DFT results

Formula	Symmetry	System	Functional	Result	measured
ErMnSi	Pnma	-	r2SCAN meta-GGA	mass per unit volume 7.49 g/cm^3; E_hull (compound itself excluded from the hull) -8 meV per atom; DOS at the Fermi level 0.76 per eV per atom	-
Hf5O32Th10Ti	P2	-	r2SCAN meta-GGA	V/N 13.8 Å³/atom	-
Cu3Te4Zn	I-42m	(1 0 0) surface	r²SCAN+rVV10	surface energy per unit area 0.46 J m⁻²	-
Ba2Al2Se5	Pbca	-	r2SCAN meta-GGA	total magnetic moment per atom 0.00 μB/atom	-
thorium oxytelluride	P4/nmm	-	HSE06 hybrid DFT	calculated smallest direct gap 0.89 eV	optical gap 1.45 eV (at an unstated temperature, by optical absorption, on a single crystal)
Ba2SiP4	I-42d	-	LAK	V/N 26.8 Å³/atom	-
Bi2O6Zn	P42/mnm	-	r2SCAN meta-GGA	V/N 12.8 Å³/atom	-
Fe8Nb3Zr	P3m1	-	r2SCAN meta-GGA	V/N 14.0 Å³/atom	-
chromium(III) selenide	R-3c	-	r²SCAN+rVV10	mass per unit volume 5.72 g/cm^3; atomisation energy per atom 3.94 eV atom⁻¹	Cr2Se3 (M (monoclinic, I2/m), C2/m): density 5.84 g/cm³ (X-ray density); Cr2Se3 (phase not stated): cohesive energy 3.47 eV per atom (heats of formation)
GaOPZn	Pca21	-	r²SCAN+rVV10	heat of formation -0.99 eV atom⁻¹	-
Fe4ScSi2	Pnnm	(1 1 0) surface	r2SCAN meta-GGA	surface energy per unit area 2.12 J m⁻²	-
AgAlO6Ti2	C2/m	-	r2SCAN meta-GGA	mass per unit volume 4.97 g/cm^3; atomisation energy per atom 6.11 eV atom⁻¹	-
AlC	R-3m	-	r²SCAN+rVV10	mass per unit volume 2.83 g/cm^3; E_hull (compound itself excluded from the hull) 67 meV per atom; atomisation energy per atom 5.86 eV atom⁻¹	-
CoMgN	Pnma	-	DFT (PBEsol)	heat of formation -0.28 eV atom⁻¹	-
Li6S3Se	R-3	-	r2SCAN meta-GGA	mass per unit volume 1.98 g/cm^3; E_hull (compound itself excluded from the hull) 112 meV per atom; atomisation energy per atom 3.33 eV atom⁻¹	-
BaTiP2	Pnma	-	r2SCAN meta-GGA	total magnetic moment per atom 0.00 μB/atom	-